Computed values

Task: estimate the MACE-MPA-0 (machine-learned potential) result for GaIn₂AlO₆ (R3).
Answer: elastic stiffness c44 73.60 GPa, ν_VRH 0.307, polycrystalline longitudinal elastic wave velocity v_l 6.752 km/s, polycrystalline shear wave velocity 3.561 km/s and Θ_D (elastic) 530.0 K

Task: estimate the DFT (LDA) result for ZrN (Fm3̄m) (lattice fixed to that of TiN).
Answer: elastic stiffness c44 129.0 GPa, ν_VRH 0.332, polycrystalline longitudinal elastic wave velocity v_l 10.56 km/s, polycrystalline shear wave velocity 5.301 km/s and Θ_D (elastic) 846.4 K
Experiment gives unstrained ZrN (B1, Fm-3m) a Debye temperature of 515 K (calorimetric, computed per mole of metal atoms, not per mole of all atoms, low-temperature specific heat).

Task: estimate the SevenNet-l3i5 (machine-learned potential) result for Hf4Al2CN (P-3m1).
Answer: elastic stiffness c44 69.54 GPa, ν_VRH 0.308, polycrystalline longitudinal elastic wave velocity v_l 4.728 km/s, polycrystalline shear wave velocity 2.492 km/s and Θ_D (elastic) 326.0 K

Q: What does GFN1-xTB (tight binding) give for Ge9Si (R3m)?
A: The elastic stiffness c44 is 31.12 GPa, the ν_VRH is 0.286, the Vickers hardness predicted by an empirical model is 5.217 GPa, the polycrystalline longitudinal elastic wave velocity v_l is 4.959 km/s, the polycrystalline shear wave velocity is 2.714 km/s and the Θ_D (elastic) is 311.8 K.

Task: estimate the DFT-PBEsol result for SiGe (P3̄m1).
Answer: elastic stiffness c44 42.38 GPa

Task: estimate the PET-OMAD-S (machine-learned potential) result for Ru₄GeSi₃ (R3).
Answer: elastic stiffness c44 77.23 GPa, ν_VRH 0.302, polycrystalline longitudinal elastic wave velocity v_l 5.863 km/s, polycrystalline shear wave velocity 3.120 km/s and Θ_D (elastic) 439.5 K

Q: What does PET-MAD-S 1.6 (machine-learned potential) give for WNbO₄ (I4̄m2)?
A: The elastic stiffness c44 is 25.90 GPa, the ν_VRH is 0.313, the polycrystalline longitudinal elastic wave velocity v_l is 6.124 km/s, the polycrystalline shear wave velocity is 3.195 km/s and the Θ_D (elastic) is 473.6 K.

Task: estimate the PET-OMat-S (machine-learned potential) result for Ge₂TeS (P4/mmm).
Answer: elastic stiffness c44 16.77 GPa, ν_VRH 0.255, polycrystalline longitudinal elastic wave velocity v_l 4.185 km/s, polycrystalline shear wave velocity 2.401 km/s and Θ_D (elastic) 275.2 K

Task: estimate the DFT (LDA) result for hexagonal GaTe (remark: doubtful).
Answer: elastic stiffness c44 11.15 GPa and ν_VRH 0.242

Q: What does PET-MAD-S 1.6 (machine-learned potential) give for In2GaSb3 (I-4m2)?
A: The elastic stiffness c44 is 31.21 GPa, the ν_VRH is 0.271, the Vickers hardness predicted by an empirical model is 3.579 GPa, the polycrystalline longitudinal elastic wave velocity v_l is 3.678 km/s, the polycrystalline shear wave velocity is 2.060 km/s and the Θ_D (elastic) is 212.9 K.

Q: What does GFN1-xTB (tight binding) give for GaInN₂ (P3m1)?
A: The elastic stiffness c44 is 31.31 GPa, the ν_VRH is 0.309, the Vickers hardness predicted by an empirical model is 5.688 GPa, the polycrystalline longitudinal elastic wave velocity v_l is 4.812 km/s, the polycrystalline shear wave velocity is 2.529 km/s and the Θ_D (elastic) is 341.5 K.

Q: What does DFT (LDA) give for ScMgSe₂I (I4̄m2)?
A: The elastic stiffness c44 is -32.81 GPa.

Q: What does rigid-ion Morse (force field) give for TiO2 (P3121)?
A: The elastic stiffness c44 is 11.75 GPa, the ν_VRH is 0.398, the polycrystalline longitudinal elastic wave velocity v_l is 6.765 km/s, the polycrystalline shear wave velocity is 2.782 km/s and the Θ_D (elastic) is 350.1 K.
Measurements on TiO2 (P42/mnm) find a longitudinal speed of sound of 9.26 km/s (Voigt-Reuss-Hill average of measured elastic constants). Measurements on TiO2 (phase not stated) find a Debye temperature of 760 K (limit as T approaches 0 K). Measurements on TiO2 (rutile, P42/mnm) find a Poisson's ratio of 0.28 and a transverse speed of sound of 5.04 km/s.

Task: estimate the PET-MAD-S 1.6 (machine-learned potential) result for Cs2AgAsBr6 (P4/mmm).
Answer: elastic stiffness c44 9.59 GPa

Task: estimate the MACE-MPA-0 (machine-learned potential) result for AlGa₃As₂Sb₂ (R3m).
Answer: elastic stiffness c44 23.56 GPa

Task: estimate the PET-OMat-S (machine-learned potential) result for Zn₅CdS₅Se (P3m1).
Answer: elastic stiffness c44 24.86 GPa, ν_VRH 0.300, polycrystalline longitudinal elastic wave velocity v_l 4.832 km/s, polycrystalline shear wave velocity 2.583 km/s and Θ_D (elastic) 307.9 K

Q: What does PET-MAD-S 1.6 (machine-learned potential) give for WHfLi₂O₆ (P4/m)?
A: The elastic stiffness c44 is 55.55 GPa.

Q: What does GFN1-xTB (tight binding) give for Pb3HgTe4 (R-3m)?
A: The elastic stiffness c44 is 81.21 GPa, the ν_VRH is 0.300, the polycrystalline longitudinal elastic wave velocity v_l is 3.886 km/s, the polycrystalline shear wave velocity is 2.075 km/s and the Θ_D (elastic) is 223.5 K.

Task: estimate the PET-OMat-S (machine-learned potential) result for hcp Fe (P6₃/mmc).
Answer: elastic stiffness c44 107.8 GPa, ν_VRH 0.239, polycrystalline longitudinal elastic wave velocity v_l 6.460 km/s, polycrystalline shear wave velocity 3.784 km/s and Θ_D (elastic) 575.8 K
When Fe (Im-3m) is measured, the longitudinal speed of sound is 5957 m/s (293 K) and the transverse speed of sound is 3.2 km/s (isotropic average). When Fe (α, Im-3m) is measured, the Poisson's ratio is 0.29 (298 K) and the Debye temperature is 470 K.

Task: estimate the MACE-MPA-0+D3(BJ) (machine-learned potential) result for ZnHgS₂ (P3m1).
Answer: elastic stiffness c44 14.80 GPa, ν_VRH 0.369, polycrystalline longitudinal elastic wave velocity v_l 3.804 km/s, polycrystalline shear wave velocity 1.735 km/s and Θ_D (elastic) 206.0 K

Task: estimate the r2SCAN+rVV10 result for NbIr3 (Pm-3m).
Answer: elastic stiffness c44 273.9 GPa, ν_VRH 0.231, polycrystalline longitudinal elastic wave velocity v_l 5.878 km/s, polycrystalline shear wave velocity 3.478 km/s and Θ_D (elastic) 468.2 K

Q: What does PET-MAD-S 1.6 (machine-learned potential) give for Pb₃Si₇ (R3m)?
A: The elastic stiffness c44 is 28.65 GPa, the ν_VRH is 0.282, the polycrystalline longitudinal elastic wave velocity v_l is 4.475 km/s, the polycrystalline shear wave velocity is 2.465 km/s and the Θ_D (elastic) is 276.1 K.

Task: estimate the MACE-MPA-0 (machine-learned potential) result for CdCuO₂ (P3m1).
Answer: elastic stiffness c44 8.94 GPa, ν_VRH 0.428, polycrystalline longitudinal elastic wave velocity v_l 4.372 km/s, polycrystalline shear wave velocity 1.553 km/s and Θ_D (elastic) 216.9 K

Q: What does MACE-MPA-0 (machine-learned potential) give for TaNb2MoC3 (R3m)?
A: The elastic stiffness c44 is 49.88 GPa.